DFT results

PET-OMat-S (machine-learned potential) predicts that Hf3Ti3Ge2Si (P-62m) has a lowest optical phonon at the zone centre (negative if imaginary) of 104.5 cm⁻¹. HSE predicts that SrCu2O4 (I41/a) (strained +1.2% in shear between [110] and [001]) has a calculated smallest direct gap of 2.249 eV. r²SCAN predicts that Ba4Zr3S10 (I4/mmm) has a calculated band gap of 0.77 eV. PET-MAD-S 1.6 (machine-learned potential) predicts that Ti3Mo4 (I4/mmm) (under biaxial strain of +0.8% in the (001) plane) has an energy relative to the unstrained cell of 1.578 meV/atom and a mean in-plane stress, positive in tension of 1.915 GPa. evGW0@r2SCAN gives CH3F (P21/c) a calculated band gap of 12.05 eV. r²SCAN predicts that IrCo5 (P-62m) (strained +3.6% in shear between [1-100] and [0001]) has a density of states within about 0.2 eV of the Fermi level of 0.762 states/eV per atom, a spin polarisation near the Fermi level of -65.31 %, a largest spin moment on one atom of 1.938 μB, an energy relative to the unstrained cell of 4.744 meV/atom and a shear stress of 3.548 GPa. rev-vdW-DF2 predicts that L10 AuCu (P4/mmm) has a density of states within about 0.2 eV of the Fermi level of 0.299 states/eV per atom. rVV10 predicts that n-butane (C4H10) (P = 4 GPa) has a volume of 6.1 Å³ per atom. rev-vdW-DF2 gives Cl (I-43m) an electron effective mass of 0.93 electron masses. r²SCAN predicts that Pd8Cu (I4/mmm) has a volume of 14.6 Å³ per atom. HSE gives Sc2TaNbO8 (Pnc2) (P = 12 GPa) a calculated smallest direct gap of 4.745 eV. HISS predicts that ZnAl2SnN4 (Pm) has a volume of 11.7 Å³ per atom. PET-OMat-S (machine-learned potential) gives Pt2Co3In3 (P-62m) a volume of 17.0 Å³ per atom. GGA-PBEsol predicts that Ga8P7Sb (I-42m) has a calculated band gap of 1.11 eV. PET-OMAD-S (machine-learned potential) gives NbMo (C2/m) a shear modulus (Hill average) of 64.54 GPa, a Young's modulus (Hill average) of 174.9 GPa, a Poisson's ratio (Hill average) of 0.355, a longitudinal speed of sound in a polycrystal of 5.471 km/s, a transverse speed of sound in a polycrystal of 2.593 km/s and an elastic Debye temperature of 342.3 K. When Nb0.5Mo0.5 (alloy, bcc, Im-3m) is measured, the Debye temperature is 380 K (calorimetric). PBEsol0 predicts that Pb3Si3N8 (P-6) (+1.6% biaxial strain in the (0001) plane) has a calculated band gap of 1.75 eV. r²SCAN gives In2Ga2PAs3 (Cc) (P1-type order, 58% pairs of dissimilar atoms) a volume of 24.9 Å³ per atom. r²SCAN predicts that Mg7MnO8 (P4/mmm) (+1% uniaxial deformation along [110]) has a volume of 9.5 Å³ per atom. GGA-PBEsol predicts that SnSi7C3Ge5 (R3m) (strained +0.75% in shear between [1-100] and [11-20]) has a density of states within about 0.4 eV of the Fermi level of 0.136 states/eV per atom, an energy relative to the unstrained cell of 0.120 meV/atom and a shear stress of 0.317 GPa. rev-vdW-DF2 predicts that CClN (Imm2) (remark: doubtful) has an electron effective mass of 1.12 electron masses. r²SCAN predicts that RhCo3 (Imm2) has a volume of 11.7 Å³ per atom. GGA-PBEsol gives VSi2C3 (Cmc21) (Cmc21-type order, 44% pairs of dissimilar atoms) a volume of 10.8 Å³ per atom. MACE-MPA-0+D3(BJ) (machine-learned potential) gives montroydite (HgO) a volume of 16.9 Å³ per atom. As measured, it has a volume of 16.07 Å³/atom (diffraction). r²SCAN predicts that MnCu3Te4 (P-43m) (remark: doubtful) has a volume of 24.8 Å³ per atom.